DFT results

* tetragonal Sc2InN3 (No. 123), uniaxial strain ε = +1.5% along [001]: HSEsol (remark: doubtful: the step to a band edge, which was taken from another method's bands, may not hold here) calculated E_gap 1.2 eV
* monoclinic Sr4AlSbO8 (No. 12): vdW-DF-cx (remark: doubtful: it includes the strain energy of another functional's geometry) formation energy per atom -2.8 eV/atom
* rhombohedral nickel monoxide (NiO) (No. 166): PBEsol (remark: doubtful) VRH shear modulus G 74.39 GPa, E_Hill 202.1 GPa, c11 335.1 GPa, c12 181.8 GPa, c13 200.9 GPa, c33 298.5 GPa; vs lab value: shear modulus = 89.5 GPa (trigonal, single crystal, 300 K, Hill average from single-crystal constants, ultrasonic pulse), Young's modulus = 231.9 GPa (single crystal, 298 K, Voigt-Reuss-Hill average of measured pseudocubic elastic constants)
* monoclinic BaSr7Zn4S12 (No. 6): revTPSS calculated E_gap 2.4 eV
* AuGaF4 (Cmmm), on the lattice of AuAlF4: r2SCAN+D3(BJ) mean nearest-neighbour distance 1.944 Å, average Ga-site bond length (6 nearest neighbors) 1.878 Å
* S (P3221): SCAN electron band mass 1.34 m₀
* rhombohedral Mg2Cd4BeSe7 (No. 160): PBEsol calculated E_g (direct) 0.962 eV
* tetragonal GdRu2Ge2 (No. 139): LDA net magnetic moment μ 1.4 Bohr magnetons per atom; vs lab value: saturation moment per atom = 1.4 μB (in a saturating field, 2 K, vibrating-sample magnetometry)